Computed values

| compound | symmetry | case | functional | result | measured |
|---|---|---|---|---|---|
| LiScI4 | C2/m | sheet, 1 layer | HSE06+D3 | calculated minimum direct band gap 2.666 eV | - |
| (100) LaYS3 surface | P21/m | 15.6 Å thick film | HISS | calculated minimum direct band gap 2.335 eV | - |
| (11-20) CaPdSeO6 surface | P312 | 10.0 Å thick film | r2SCAN | calculated minimum direct band gap 0.619 eV | - |
| PbAt2 | R-3m | sheet, 1 layer | HSE06 | calculated minimum direct band gap 3.056 eV | - |
| CuAsO2 | P-1 | - | MS1 | calculated minimum direct band gap 1.474 eV | - |
| (11-20) Ga2AlBAs4 surface | R3m | 5.8 Å thick film | sX-LDA | calculated minimum direct band gap 0.500 eV | - |
| (10-10) BaO surface | P63/mmc | 3.9 Å thick film | HSE06 | calculated minimum direct band gap 2.853 eV | bulk BaO (NaCl type, Fm-3m): smallest direct gap = 3.98 eV (single crystal, 2 K, direct gap at X point) |
| BaCaAsF | - | film, in (101) orientation,, with a thickness of about 8 Å, orientation given in the ordered crystal's own axes | HSE06 | calculated minimum direct band gap 2.091 eV | - |
| (10-10) MgAgCl3 surface | P-31m | 5.7 Å thick film | r2SCAN | calculated minimum direct band gap 3.827 eV | - |
| (11-20) HgZn3S3Te surface | P3m1 | 4.0 Å thick film | HSE06 | calculated minimum direct band gap 3.329 eV | - |
| LiAuH2 | R-3m | - | HSE06 | calculated minimum direct band gap 1.241 eV; direction-averaged hole mass m_h (harmonic mean) 0.147 mₑ | - |
| (010) MgZn2O3 surface | Cc | 4.8 Å thick film | HISS | calculated minimum direct band gap 4.253 eV | MgZn2O3 (alloy, P63mc): band gap = 3.99 eV (film, optical transmission) |